Simulation summary

1. Fe2MnGd2 (Immm, no. 71), at 5 GPa: GGA-PBEsol atomic volume 16 A^3/atom
2. Au2LaSi2 (I4/mmm, no. 139): HSEsol atomic volume 19 A^3/atom [measured: volume = 19.15 Å³/atom (diffraction)]
3. SnSe3 (P4/mmm, no. 123): LDA atomic volume 23 A^3/atom
4. FeB (P-6m2, no. 187), +0.75% biaxial strain in the (11-20) plane: HSE06 atomic volume 8 A^3/atom [measured: unstrained FeB (Pnma): volume = 8.23 Å³/atom (300 K, diffraction)]